First-principles data

r2SCAN+rVV10+SOC gives Cd₃ZnTe₄ (space group Amm2, #38) (uniaxial strain ε = -1.5% along [100]) an energy relative to the unstrained cell of 1.023 meV/atom and a uniaxial stress, positive in tension of -0.666 GPa.
DFT-PBEsol predicts that SrCaMgAs₂ (space group Cmc2₁, #36) has a computed band gap of 0.82 eV.
DFT-r2SCAN predicts that CsRbCaF₄ (space group I4mm, #107) has a volume of 20.5 Å³/atom.
DFT-HSE06 predicts that Mg₄PAsI₂ (space group P2/m, #10) has a computed band gap of 1.35 eV.
DFT-PBEsol predicts that InGa3AsSb3 (space group Cm) (remark: without LO-TO splitting) has a top optical phonon of 176 cm-1.
MACE-MPA-0 (machine-learned potential) predicts that NbCuAl (space group P6₃/mmc, #194) has a volume of 14.9 Å³/atom.
DFT-r2SCAN predicts that V₈Pt (space group I4/mmm, #139) has a density of states within about 0.2 eV of the Fermi level of 0.997 states/eV per atom.
PET-MAD-S 1.6 (machine-learned potential) gives Na₂InI₃ (space group Immm, #71) a lowest optical phonon at the zone centre (negative if imaginary) of 26.00 cm⁻¹.
DFT-HSE06 predicts that Ga₂Se₂Te (space group I4₁md, #109) (uniaxial strain ε = -1% along [001]) has a computed smallest direct gap of 2.722 eV.
HISS predicts that Cu₂ScInS₃Te (space group P1, #1) has a mean electron mass of 0.37 m_e.
LAK gives MgRh₂NiC (space group P4/mmm, #123) a density of states within about 0.2 eV of the Fermi level of 0.257 states/eV per atom.
DFT-PBEsol gives Co₄Zn (space group I4/m, #87) an energy of formation of 0.03 eV/atom.
DFT-PBEsol predicts that CsKWO₂F₄ (space group Cm, #8) (-1.5% (001) biaxial strain) has a static permittivity of 9.5.
CHGNet 0.3.0 (machine-learned potential) predicts that Heusler ScCu₂In (+2% (001) biaxial strain) has an energy relative to the unstrained cell of 0.789 meV/atom and a mean in-plane stress, positive in tension of 0.488 GPa.
DFT-r2SCAN gives TiAl₂ (space group P6/mmm, #191) a density of states within about 0.2 eV of the Fermi level of 0.867 states/eV per atom and a mean Fermi velocity of 2.922 10⁵ m/s.
DFT-PBEsol predicts that P₂Se₅ (phosphorus pentaselenide) (space group Fdd2, #43) has a density of 3.203 g/cm³, a mean distance to the nearest neighbour of 2.293 Å, a lattice constant a of 11.09 Å, a lattice constant b of 28.60 Å, a lattice constant c of 5.973 Å and a mean distance from the P site to its 3 nearest neighbours of 2.288 Å.
DFT-r2SCAN predicts that LaLuZrGa₂ (space group I-4m2, #119) (at 4 GPa) has a volume of 23.6 Å³/atom.
DFT (LDA) gives Ti₂MoS₅Se (space group P3m1, #156) an energy of formation of -1.24 eV/atom.
DFT-HSE06 gives PtCu₅ (space group P-62m, #189) (remark: doubtful: it includes the strain energy of another functional's geometry) an energy of formation of -0.10 eV/atom.
mBEEF gives OsPt₄ (space group I4/m, #87) a volume of 14.3 Å³/atom.
DFT-r2SCAN gives Fe2P-type Pd₂Ge a lowest optical phonon at the zone centre (negative if imaginary) of 55.35 cm⁻¹.
DD-PBE0 predicts that CdGa₄P₄S (space group R3m, #160) has a computed band gap of 2.17 eV.
HSE06+D3(BJ) predicts that CuO (space group P3221) has a volume of 9.2 Å³/atom. In the lab, CuO (C2/c) shows a volume of 10.13 Å³/atom (diffraction).
DFT-PBEsol predicts that Zr₂MgAl (space group Cmmm, #65) has an energy of formation of -0.19 eV/atom.
DFT-PBEsol gives Ga₂GeSe (space group I-42d, #122) a hole mass (harmonic mean over directions) of 0.065 m_e, a shear modulus (Hill average) of 32.14 GPa, a Young's modulus (Hill average) of 81.24 GPa, an elastic constant C11 of 85.36 GPa and an elastic constant C12 of 44.91 GPa.
DFT-HSE06 gives alpha-cristobalite silica (-1% (110) biaxial strain) a lattice constant a of 5.039 Å, a lattice constant c of 7.012 Å, a density of 2.242 g/cm³, a mean distance to the nearest neighbour of 1.609 Å, a shortest distance from Si to its first shell of neighbours of 1.609 Å and a longest distance from Si to its first shell of neighbours of 1.609 Å. In experiments on unstrained SiO2 (cristobalite, P41212), the density is 2.26 g/cm³ (X-ray density, phase in fly ash sintered at 1200 C, X-ray diffraction). In experiments on unstrained SiO2 (α-cristobalite, P41212), a = 4.97, c = 6.93 Å (298 K).
SCAN gives Cu3Au-type MnPt₃ (-1% (111) biaxial strain) a volume of 14.2 Å³/atom. Measurements on unstrained MnPt3 (Pm-3m) find a volume of 14.80 Å³/atom (diffraction).
DFT-PBEsol predicts that Li₃BaSr₂P₃ (space group R32, #155) (remark: doubtful) has a mean electronic relative permittivity of 9.014 and a long-wavelength refractive index (mean over directions) of 3.002.
r2SCAN+rVV10 gives zinc-blende beryllium selenide a volume of 17.1 Å³/atom.
PET-OMat-S (machine-learned potential) predicts that RhPt₃B₄ (space group C222, #21) has an energy of formation of -0.14 eV/atom.
DFT (LDA) gives PdAl (space group R-3m, #166) a density of states within about 0.4 eV of the Fermi level of 0.317 states/eV per atom.
MS-B86bl predicts that CsY₂TlSe₄ (space group P-6m2, #187) (uniaxial strain ε = -1% along [0001]) has an energy relative to the unstrained cell of 0.599 meV/atom and a uniaxial stress, positive in tension of -0.567 GPa.